{"compound": "ZnMg₅O₆", "space_group": "R32, rhombohedral", "system": "+0.5% biaxial strain in the (0001) plane", "method": "PET-OMat-S (machine-learned potential)", "mean lattice thermal conductivity at 300 K [W/(m K)]": 20.70, "lattice thermal conductivity across the c axis at 300 K [W/(m K)]": 15.02, "lattice thermal conductivity along the c axis at 300 K [W/(m K)]": 32.07, "mean lattice thermal conductivity at 300 K with a single isotope of each element [W/(m K)]": 21.29}
{"compound": "Al₂MgO₄ spinel", "experiment": "thermal conductivity 0.15 W/(cm K) (spinel, single crystal, 298 K)", "method": "PET-OMAD-S (machine-learned potential)", "mean lattice thermal conductivity at 300 K [W/(m K)]": 30.40, "mean lattice thermal conductivity at 300 K with a single isotope of each element [W/(m K)]": 30.80}
{"compound": "SiC", "space_group": "Pnnm, orthorhombic", "system": "at 3 GPa", "experiment": "SiC (phase not stated) at ambient pressure: thermal conductivity 4.9 W/(cm K) (substrate)", "method": "PET-OMAD-S (machine-learned potential)", "mean lattice thermal conductivity at 300 K [W/(m K)]": 294.2, "mean lattice thermal conductivity at 300 K with a single isotope of each element [W/(m K)]": 324.7}
{"compound": "Mg3ZnO4", "space_group": "Pmmm", "system": "at 8 GPa", "method": "PET-MAD-S 1.6 (machine-learned potential)", "mean lattice thermal conductivity at 300 K [W/(m K)]": 26.75, "mean lattice thermal conductivity at 300 K with a single isotope of each element [W/(m K)]": 28.19}
{"compound": "C40 CrSi₂", "system": "at 15 GPa", "experiment": "CrSi2 (P6222) at ambient pressure: thermal conductivity 10.6 W/(m K) (293 K), thermal conductivity 10.5 W/(m K) (single crystal, in the basal plane, 300 K, less the electrons' part), thermal conductivity 14.5 W/(m K) (single crystal, along c, 300 K, less the electrons' part)", "method": "PET-OMat-S (machine-learned potential)", "mean lattice thermal conductivity at 300 K [W/(m K)]": 31.26, "lattice thermal conductivity across the c axis at 300 K [W/(m K)]": 29.53, "lattice thermal conductivity along the c axis at 300 K [W/(m K)]": 34.71, "mean lattice thermal conductivity at 300 K with a single isotope of each element [W/(m K)]": 32.99}
{"compound": "Sn₃Ge₂SiN₈", "space_group": "R3m, rhombohedral", "system": "at 6 GPa", "method": "PET-OMat-S (machine-learned potential)", "mean lattice thermal conductivity at 300 K [W/(m K)]": 18.79, "lattice thermal conductivity across the c axis at 300 K [W/(m K)]": 15.11, "lattice thermal conductivity along the c axis at 300 K [W/(m K)]": 26.15, "mean lattice thermal conductivity at 300 K with a single isotope of each element [W/(m K)]": 19.91}
{"compound": "Al₂GaSc₂N₅", "space_group": "R3̄m, rhombohedral", "method": "r2SCAN meta-GGA", "remark": "doubtful: the k-mesh, or the interpolation on it, may be too coarse", "mean lattice thermal conductivity at 300 K [W/(m K)]": 9.218, "lattice thermal conductivity along the c axis at 300 K [W/(m K)]": 5.755, "mean lattice thermal conductivity at 300 K with a single isotope of each element [W/(m K)]": 9.236}
{"compound": "ZnSiN2", "space_group": "I-42d", "system": "at 4.5 GPa", "method": "r2SCAN meta-GGA", "mean lattice thermal conductivity at 300 K [W/(m K)]": 62.78, "lattice thermal conductivity across the c axis at 300 K [W/(m K)]": 61.48, "lattice thermal conductivity along the c axis at 300 K [W/(m K)]": 65.39, "mean lattice thermal conductivity at 300 K with a single isotope of each element [W/(m K)]": 66.58}
{"compound": "GaInPSb", "space_group": "R3m, rhombohedral", "method": "r2SCAN meta-GGA", "remark": "doubtful: two programs disagree under PBEsol; metallic, and in good metals electrons carry most of the heat; the lattice part leaves out scattering by electrons, so may be too high", "mean lattice thermal conductivity at 300 K [W/(m K)]": 10.02, "lattice thermal conductivity across the c axis at 300 K [W/(m K)]": 10.13, "lattice thermal conductivity along the c axis at 300 K [W/(m K)]": 9.806, "mean lattice thermal conductivity at 300 K with a single isotope of each element [W/(m K)]": 10.09}
{"compound": "Al₃AsSb₂", "space_group": "I4̄m2, tetragonal", "system": "+1.5% uniaxial strain along [001]", "method": "PET-OMat-S+D3(BJ) (machine-learned potential)", "mean lattice thermal conductivity at 300 K [W/(m K)]": 28.57, "lattice thermal conductivity across the c axis at 300 K [W/(m K)]": 31.20, "mean lattice thermal conductivity at 300 K with a single isotope of each element [W/(m K)]": 29.03}
{"compound": "wurtzite MgSe", "method": "DFT (PBEsol)", "mean lattice thermal conductivity at 300 K [W/(m K)]": 16.00, "lattice thermal conductivity across the c axis at 300 K [W/(m K)]": 15.17, "lattice thermal conductivity along the c axis at 300 K [W/(m K)]": 17.68, "mean lattice thermal conductivity at 300 K with a single isotope of each element [W/(m K)]": 17.07}
{"compound": "SnZn₂GeN₄", "space_group": "I4̄, tetragonal", "system": "+1% uniaxial strain along [001]", "method": "PET-OMat-S+D3(BJ) (machine-learned potential)", "mean lattice thermal conductivity at 300 K [W/(m K)]": 41.55, "lattice thermal conductivity across the c axis at 300 K [W/(m K)]": 40.88, "lattice thermal conductivity along the c axis at 300 K [W/(m K)]": 42.87, "mean lattice thermal conductivity at 300 K with a single isotope of each element [W/(m K)]": 45.19}
{"compound": "AlGa₂InAs₄", "space_group": "I4̄, tetragonal", "method": "PET-OMat-S (machine-learned potential)", "mean lattice thermal conductivity at 300 K [W/(m K)]": 16.42, "lattice thermal conductivity across the c axis at 300 K [W/(m K)]": 17.28, "lattice thermal conductivity along the c axis at 300 K [W/(m K)]": 14.70, "mean lattice thermal conductivity at 300 K with a single isotope of each element [W/(m K)]": 16.51}
{"compound": "cubic spinel Zn₂GeO₄", "method": "PET-MAD-S 1.6 (machine-learned potential)", "mean lattice thermal conductivity at 300 K [W/(m K)]": 11.52, "mean lattice thermal conductivity at 300 K with a single isotope of each element [W/(m K)]": 11.80}
{"compound": "zinc blende GaN", "space_group": "F4̄3m, cubic", "experiment": "GaN (wurtzite, P63mc): thermal conductivity 2.25 W/(cm K) (300 K)", "method": "PET-OMat-S (machine-learned potential)", "mean lattice thermal conductivity at 300 K [W/(m K)]": 195.6, "mean lattice thermal conductivity at 300 K with a single isotope of each element [W/(m K)]": 280.6}
{"compound": "TlMgLiO₃", "space_group": "Imm2, orthorhombic", "method": "r2SCAN meta-GGA", "mean lattice thermal conductivity at 300 K [W/(m K)]": 6.704, "mean lattice thermal conductivity at 300 K with a single isotope of each element [W/(m K)]": 6.725}
{"compound": "Ge₃SiO₈", "space_group": "Pmmm, orthorhombic", "method": "PET-OMat-S (machine-learned potential)", "mean lattice thermal conductivity at 300 K [W/(m K)]": 27.84, "mean lattice thermal conductivity at 300 K with a single isotope of each element [W/(m K)]": 28.91}
{"compound": "NbNaO₂", "space_group": "R3m, rhombohedral", "method": "r2SCAN meta-GGA", "mean lattice thermal conductivity at 300 K [W/(m K)]": 26.33, "lattice thermal conductivity across the c axis at 300 K [W/(m K)]": 35.62, "lattice thermal conductivity along the c axis at 300 K [W/(m K)]": 7.755, "mean lattice thermal conductivity at 300 K with a single isotope of each element [W/(m K)]": 26.34}
{"compound": "Al₂InN₃", "space_group": "P3̄m1, trigonal", "system": "at 3 GPa", "method": "PET-MAD-S 1.6 (machine-learned potential)", "mean lattice thermal conductivity at 300 K [W/(m K)]": 12.57, "lattice thermal conductivity across the c axis at 300 K [W/(m K)]": 12.85, "lattice thermal conductivity along the c axis at 300 K [W/(m K)]": 12.02, "mean lattice thermal conductivity at 300 K with a single isotope of each element [W/(m K)]": 12.59}
{"compound": "RuGa2", "space_group": "Fddd", "system": "-1% biaxial strain in the (100) plane", "experiment": "unstrained RuGa2 (Fddd): thermal conductivity 7 W/(m K) (polycrystal, 95% dense, 295 K, laser flash)", "method": "PET-OMAD-S (machine-learned potential)", "mean lattice thermal conductivity at 300 K [W/(m K)]": 7.205, "mean lattice thermal conductivity at 300 K with a single isotope of each element [W/(m K)]": 7.370}
{"compound": "MgCa₇Si₄", "space_group": "P4̄3m, cubic", "method": "r2SCAN meta-GGA", "mean lattice thermal conductivity at 300 K [W/(m K)]": 3.223, "mean lattice thermal conductivity at 300 K with a single isotope of each element [W/(m K)]": 3.259}
{"compound": "Cd₅S₂Se₃", "space_group": "Imm2, orthorhombic", "method": "PET-MAD-S 1.6 (machine-learned potential)", "mean lattice thermal conductivity at 300 K [W/(m K)]": 6.886, "mean lattice thermal conductivity at 300 K with a single isotope of each element [W/(m K)]": 7.082}
{"compound": "Na2AgPO4", "space_group": "I-42m", "method": "r2SCAN meta-GGA", "mean lattice thermal conductivity at 300 K [W/(m K)]": 1.855, "lattice thermal conductivity across the c axis at 300 K [W/(m K)]": 2.010, "lattice thermal conductivity along the c axis at 300 K [W/(m K)]": 1.543, "mean lattice thermal conductivity at 300 K with a single isotope of each element [W/(m K)]": 1.856}
{"compound": "greenockite (CdS)", "experiment": "thermal conductivity 0.16 W/(cm K) (wurtzite, 298 K), thermal conductivity 14 W/(m K) (greenockite, in the basal plane), thermal conductivity 16 W/(m K) (greenockite, along c)", "method": "DFT (PBEsol)", "mean lattice thermal conductivity at 300 K [W/(m K)]": 14.26, "lattice thermal conductivity across the c axis at 300 K [W/(m K)]": 13.87, "lattice thermal conductivity along the c axis at 300 K [W/(m K)]": 15.05, "mean lattice thermal conductivity at 300 K with a single isotope of each element [W/(m K)]": 15.00}
{"compound": "BeO", "space_group": "F-43m", "experiment": "BeO (P63mc): thermal conductivity 272 W/(m K) (300 K, 99.5% BeO)", "method": "DFT (PBEsol)", "mean lattice thermal conductivity at 300 K [W/(m K)]": 429.4, "mean lattice thermal conductivity at 300 K with a single isotope of each element [W/(m K)]": 440.8}
{"compound": "ZnTe", "space_group": "F-43m", "experiment": "thermal conductivity 0.18 W/(cm K) (cubic, 300 K)", "method": "r2SCAN meta-GGA", "mean lattice thermal conductivity at 300 K [W/(m K)]": 20.38, "mean lattice thermal conductivity at 300 K with a single isotope of each element [W/(m K)]": 21.35}
{"compound": "SnHfGe₂O₈", "space_group": "C2/m, monoclinic", "method": "DFT (PBEsol)", "remark": "doubtful: two programs disagree under PBEsol", "mean lattice thermal conductivity at 300 K [W/(m K)]": 16.04}
{"compound": "TiSi₂C₃", "space_group": "P3m1, trigonal", "system": "+0.5% biaxial strain in the (10-10) plane", "method": "PET-OMAD-S+D3(BJ) (machine-learned potential)", "mean lattice thermal conductivity at 300 K [W/(m K)]": 118.5, "lattice thermal conductivity across the c axis at 300 K [W/(m K)]": 149.7, "lattice thermal conductivity along the c axis at 300 K [W/(m K)]": 56.15, "mean lattice thermal conductivity at 300 K with a single isotope of each element [W/(m K)]": 133.1}
{"compound": "PbSnSi₂O₈", "space_group": "Cmmm, orthorhombic", "method": "DFT (PBEsol)", "remark": "doubtful: two programs disagree under PBEsol", "mean lattice thermal conductivity at 300 K [W/(m K)]": 11.02, "mean lattice thermal conductivity at 300 K with a single isotope of each element [W/(m K)]": 11.16}
{"compound": "InAlCu₂Se₄", "space_group": "I4̄, tetragonal", "method": "PET-OMAD-S (machine-learned potential)", "mean lattice thermal conductivity at 300 K [W/(m K)]": 4.528, "lattice thermal conductivity across the c axis at 300 K [W/(m K)]": 4.609, "lattice thermal conductivity along the c axis at 300 K [W/(m K)]": 4.366, "mean lattice thermal conductivity at 300 K with a single isotope of each element [W/(m K)]": 4.558}
{"compound": "Sn2Si3", "space_group": "R3m", "method": "PET-OMat-S (machine-learned potential)", "mean lattice thermal conductivity at 300 K [W/(m K)]": 33.38, "lattice thermal conductivity across the c axis at 300 K [W/(m K)]": 37.92, "lattice thermal conductivity along the c axis at 300 K [W/(m K)]": 24.31, "mean lattice thermal conductivity at 300 K with a single isotope of each element [W/(m K)]": 37.60}
{"compound": "CdCN₂", "space_group": "R3̄m, rhombohedral", "system": "+3% biaxial strain in the (11-20) plane", "method": "DFT (PBEsol)", "remark": "doubtful: two programs disagree under PBEsol", "mean lattice thermal conductivity at 300 K [W/(m K)]": 4.012, "lattice thermal conductivity across the c axis at 300 K [W/(m K)]": 3.000, "lattice thermal conductivity along the c axis at 300 K [W/(m K)]": 6.036, "mean lattice thermal conductivity at 300 K with a single isotope of each element [W/(m K)]": 4.027}